Simulation summary

PBEsol gives C4SiGe3 (space group R3m) a formation energy of 0.78 eV/atom.

AM05 gives Heusler InAu2Zr (remark: without LO-TO splitting) a highest zone-center phonon frequency of 136 cm-1.

r2SCAN gives CaSnTe2 (space group P4/mmm) (-3% biaxial strain in the (001) plane) a lattice constant a of 4.383 Å, a lattice constant c of 6.424 Å, a density of 5.569 g/cm³, a mean distance to the nearest neighbour of 3.100 Å, a shortest distance from Ca to its first shell of neighbours of 3.100 Å and a longest distance from Ca to its first shell of neighbours of 3.212 Å.

r2SCAN gives CoMn (space group Pmma) ((001)-plane biaxial strain: +0.5%) (remark: without LO-TO splitting) a highest zone-center phonon frequency of 313 cm-1.

r2SCAN predicts that MnBa2TeO6 (space group Fm-3m) (remark: not the ground state) has a formation energy of -2.32 eV/atom.

HSE06+D3 predicts that CdI2-type silicon disulfide has a lattice constant a of 3.257 Å, a lattice constant c of 5.969 Å, a density of 2.792 g/cm³, a mean distance to the nearest neighbour of 2.288 Å, a shortest distance from S to its first shell of neighbours of 2.288 Å and a longest distance from S to its first shell of neighbours of 2.288 Å. When SiS2 (orthorhombic, Ibam) is measured, the density is 2.04 g/cm³.

OFR2 gives InGa3Ba (space group I4mm) a volume of 23.8 Å³/atom.

PBEsol predicts that HgTe (space group F-43m) (remark: doubtful) has a mean lattice thermal conductivity at 300 K of 2.412 W/(m K) and a mean lattice thermal conductivity at 300 K with a single isotope of each element of 2.423 W/(m K). As measured, it has a thermal conductivity of 2 W/(m K) (sphalerite, 300 K).

HSE06 gives CuSrSeF (space group P4/nmm) (-1% strain applied along the [110] axis) a lowest optical phonon at the zone centre (negative if imaginary) of 62.53 cm⁻¹.

rVV10 gives Cu2SbPS8 (space group C2) a calculated smallest direct gap of 0.821 eV.

HISS predicts that SnZr2S2Se4 (space group P3m1) (+1.2% strain applied along the [11-20] axis) has a calculated smallest direct gap of 1.953 eV.

r2SCAN+SOC gives In2AuAg3La2Mg2 (space group C2) a formation energy of -0.44 eV/atom.

HSE06 gives Pt6SiGe3 (space group C2/m) (-0.8% strain applied along the [100] axis) a calculated band gap of 0.00 eV.

PET-OMat-S (machine-learned potential) gives HgCd4Se5 (space group I-4m2) an elastic constant C44 of 21.48 GPa, a Poisson's ratio (Hill average) of 0.347, a longitudinal speed of sound in a polycrystal of 3.315 km/s, a transverse speed of sound in a polycrystal of 1.603 km/s and an elastic Debye temperature of 172.5 K.

r2SCAN gives Cu2LuLaO2Se2 (space group P4mm) (-0.8% strain applied along the [100] axis) a volume of 16.9 Å³/atom.

MS-B86bl gives Fe7MnN2 (space group I4/mmm) a net magnetic moment of 2.16 μB/atom.

r2SCANh gives boron monoselenide (space group Fmm2) a calculated band gap of 2.83 eV.

vdW-DF2 predicts that VTi2C2Si (space group P3m1) has a volume of 12.2 Å³/atom.

PET-MAD-S 1.6 (machine-learned potential) gives SnPbY2O6 (space group R-3) a volume of 15.4 Å³/atom.

HSE06 predicts that Mg2Pb2SeSTe2 (space group Pm) has a lowest optical phonon at the zone centre (negative if imaginary) of 37.71 cm⁻¹.

HSE06 predicts that Zn3HgS3Te (space group R3m) has a formation energy of -0.65 eV/atom.

LDA gives Pb2Cs2STe2 (space group C2/m) (remark: doubtful: it relaxed to a cell whose proportions differ from the given one's by over 8%) a volume of 39.6 Å³/atom.

revM11 gives SnSrNa2Br6 (space group R3) a calculated smallest direct gap of 8.649 eV.

r2SCAN gives PbSi4C5 (space group Imm2) a density of 5.434 g/cm³, a mean distance to the nearest neighbour of 1.912 Å, a lattice constant a of 3.186 Å, a lattice constant b of 16.07 Å, a lattice constant c of 4.533 Å and a mean distance from the Pb site to its 4 nearest neighbours of 2.218 Å.

PBEsol+DMFT predicts that PdLaGe (space group P6_3/mmc) has a largest lasting moment of a d shell in the paramagnet of 0.021 μB, a largest instantaneous moment of a d shell of 0.751 μB and a mass enhancement of the quasiparticles of 1.010.

PBEsol gives AlHf4P (space group I422) a lowest optical phonon at the zone centre (negative if imaginary) of 96.64 cm⁻¹, a resistivity from phonons at 300 K (in the basal plane) of 39.16 μΩ cm, a resistivity from phonons at 300 K (along c) of 23.97 μΩ cm, an electron-phonon coupling constant λ of 0.238 and an electrons' mean free path at 300 K of 8.273 nm.

mBEEF gives beta-cristobalite silicon dioxide (space group I-42d) a volume of 15.2 Å³/atom. Experimentally, SiO2 (P3121) has a volume of 12.62 Å³/atom (diffraction).

PBEsol gives alpha-zinc diphosphide (space group P4_32_12) (under +1.5% shear between [001] and [100]) an energy relative to the unstrained cell of 0.636 meV/atom and a shear stress of 0.704 GPa.

r2SCAN predicts that K6B2AsP3 (space group P1) has a volume of 29.5 Å³/atom.

r2SCAN predicts that Y2Fe2CSi2 (space group C2/m) (at 6 GPa) (remark: without LO-TO splitting) has a highest zone-center phonon frequency of 886 cm-1.

PET-OMat-S (machine-learned potential) gives Y3ScC2S2 (space group P3m1) a lowest optical phonon at the zone centre (negative if imaginary) of 63.58 cm⁻¹.

HSE06 gives InAl3N3As (space group P3m1) a density of states within about 0.2 eV of the Fermi level of 0.058 states/eV per atom.